DFT results

Within DFT-PBE, InAlSb$_{2}$ (space group P$\bar{4}$m2) (pressurized to 8 GPa) (remark: without LO-TO splitting) is found to have a maximum zone-center phonon frequency (no LO-TO splitting) of 344 cm-1.
Within rev-vdW-DF2, Bi$_{2}$RuFeO$_{6}$ (space group Pmm2) (remark: doubtful) is found to have a lattice parameter a of 3.806 Å, a unit cell dimension b of 7.581 Å, a lattice constant c of 4.630 Å, a crystallographic density D$_{x}$ of 8.340 g/cm^3, an average nearest-neighbor distance of 1.999 Å and a shortest O–neighbor distance in the first coordination shell of 1.842 Å.
Within DFT-PBE, wurtzite InAs (space group P6$_{3}$mc) (remark: doubtful) is found to have a shear modulus (VRH average) of 22.74 GPa, a Young's modulus E in the Hill approximation of 58.99 GPa, a C$_{11}$ of 80.42 GPa, a C$_{12}$ of 38.63 GPa, a C$_{13}$ of 25.15 GPa and a C$_{33}$ of 97.40 GPa. When InAs (F-43m) is measured, the shear modulus is 29.5 GPa (isotropic average of measured elastic constants) and the Young's modulus is 76 GPa (polycrystal).
B2 NiAl (uniaxial strain ε = +1% along [111]) was studied in DFT-PBEsol (remark: without LO-TO splitting), where its maximum zone-center phonon frequency (no LO-TO splitting) equals 305 cm-1.